{"formula": "Nb2O5 (diniobium pentoxide)", "sg": "Pmmn", "lab value": "Nb2O5 (C2/c): volume 11.91 Å³/atom (diffraction)", "xc": "SevenNet-0+D3(BJ) (machine-learned potential)", "volume [Å³ per atom]": 14}
{"formula": "ordered Ta0.25Nb0.75O2", "sg": "Pmmm", "case": "(010) biaxial strain, ε = -1%", "xc": "DFT (PBE)", "volume [Å³ per atom]": 12}
{"formula": "YPtBi", "sg": "F-43m", "case": "-3% biaxial strain in the (111) plane", "xc": "DFT-LDA", "volume [Å³ per atom]": 23}
{"formula": "PbInTe", "sg": "R-3m", "xc": "DFT-LDA", "volume [Å³ per atom]": 36}
{"formula": "Co4CdMgO6", "sg": "P3m1", "case": "(0001) biaxial strain, ε = +0.75%", "xc": "PET-OMat-S (machine-learned potential)", "volume [Å³ per atom]": 13}
{"formula": "NiPtCoFe", "sg": "Pmmm", "xc": "DFT (PBE)", "volume [Å³ per atom]": 12}
{"formula": "MoW3S3Se5", "sg": "Cm", "case": "(100) biaxial strain, ε = +1.6%", "xc": "PET-OMAD-S+D3(BJ) (machine-learned potential)", "volume [Å³ per atom]": 18}
{"formula": "AlPtMo3Nb3", "sg": "Pmm2", "case": "(100) biaxial strain, ε = -1.5%", "xc": "DFT (PBEsol)", "volume [Å³ per atom]": 16}
{"formula": "Si2C3", "sg": "I-4m2", "xc": "CHGNet 0.3.0 (machine-learned potential)", "volume [Å³ per atom]": 10}
{"formula": "Zn2GeSiN4", "sg": "P21", "case": "(001) biaxial strain, ε = -1.5%", "xc": "MACE-MPA-0 (machine-learned potential)", "volume [Å³ per atom]": 11}
{"formula": "Cu2CdSnTe4", "sg": "I-42m", "case": "+1.2% biaxial strain in the (001) plane", "xc": "DFT (PBEsol)", "volume [Å³ per atom]": 30}
{"formula": "RbO4I", "sg": "F-43m", "lab value": "RbO4I (I41/a): volume 19.04 Å³/atom (diffraction)", "xc": "MACE-MPA-0 (machine-learned potential)", "volume [Å³ per atom]": 25}
{"formula": "AlCuAg2", "sg": "P4/mmm", "xc": "DFT (PBEsol)", "volume [Å³ per atom]": 15}
{"formula": "Sr2TiRuO6", "sg": "I4/m", "xc": "DFT (PBE)", "volume [Å³ per atom]": 12}
{"formula": "Sc2O3 (scandium sesquioxide)", "sg": "R-3c", "lab value": "Sc2O3 (Ia-3): volume 11.92 Å³/atom (diffraction)", "xc": "SevenNet-l3i5 (machine-learned potential)", "volume [Å³ per atom]": 12}
{"formula": "MnBi (manganese bismuthide)", "sg": "Cmcm", "lab value": "MnBi (P63/mmc): volume 24.50 Å³/atom (diffraction)", "xc": "revPBE", "volume [Å³ per atom]": 25}
{"formula": "Au2Cs2I3Cl3", "sg": "Fmm2", "case": "uniaxially strained by +2.4% along [001]", "xc": "DFT (PBE)", "volume [Å³ per atom]": 40}
{"formula": "RuNb2N3", "sg": "P-3m1", "xc": "MACE-MPA-0 (machine-learned potential)", "volume [Å³ per atom]": 11}
{"formula": "Ag12Sn3Sb", "sg": "Pmm2", "xc": "DFT (PBEsol)", "volume [Å³ per atom]": 18}
{"formula": "vanadium(IV) oxide(R)", "case": "(001) biaxial strain, ε = +1.2%", "lab value": "unstrained VO2 (P42/mnm): volume 9.77 Å³/atom (diffraction)", "xc": "MACE-MPA-0 (machine-learned potential)", "volume [Å³ per atom]": 10}
{"formula": "ordered In0.5Ga0.5N", "sg": "P3m1", "xc": "DFT (r2SCAN)", "volume [Å³ per atom]": 14}
{"formula": "InSbSe3", "sg": "R3m", "case": "at a pressure of 8 GPa", "xc": "optB88-vdW", "volume [Å³ per atom]": 23}
{"formula": "ilmenite-type zinc metasilicate", "lab value": "ZnSiO3 (C2/c): volume 11.05 Å³/atom (diffraction)", "xc": "MACE-MPA-0 (machine-learned potential)", "volume [Å³ per atom]": 9}
{"formula": "hexagonal WO3", "sg": "P6/mmm", "case": "+2% uniaxial strain along [1-100]", "lab value": "unstrained WO3 (P6/mmm): volume 14.99 Å³/atom (diffraction)", "xc": "PET-OMAD-S (machine-learned potential)", "volume [Å³ per atom]": 15}
{"formula": "NbCrPbSrO6", "sg": "F-43m", "case": "(001) biaxial strain, ε = -2.25%", "xc": "PET-OMat-S (machine-learned potential)", "volume [Å³ per atom]": 13}
{"formula": "CoAs2", "sg": "Pnnm", "lab value": "CoAs2 (P21/c): volume 15.42 Å³/atom (diffraction)", "xc": "optB88-vdW", "volume [Å³ per atom]": 16}
{"formula": "WAg", "sg": "Pm-3m", "xc": "RPBE", "volume [Å³ per atom]": 17}
{"formula": "ordered Sn0.2Ge0.8Te", "sg": "I4/mmm", "case": "at a pressure of 4 GPa", "xc": "DFT (PBEsol)", "volume [Å³ per atom]": 26}
{"formula": "4H-SiC", "sg": "P63mc", "case": "+1.6% uniaxial strain along [1-100]", "lab value": "unstrained SiC (R3m): volume 10.33 Å³/atom (diffraction)", "xc": "non-SCC DFTB (tight binding)", "volume [Å³ per atom]": 11}
{"formula": "A15 PtTi3", "case": "uniaxially strained by +1.5% along [111]", "lab value": "unstrained PtTi3 (Pm-3n): volume 15.91 Å³/atom (diffraction)", "xc": "MEAM (force field)", "volume [Å³ per atom]": 17}
{"formula": "dolomite-type SrB2SnO6", "sg": "R-3", "lab value": "volume 11.82 Å³/atom (diffraction)", "xc": "DFT (PBE)", "volume [Å³ per atom]": 12}
{"formula": "Mg2LaTaO6", "sg": "C2/m", "xc": "SevenNet-l3i5+D3(BJ) (machine-learned potential)", "volume [Å³ per atom]": 13}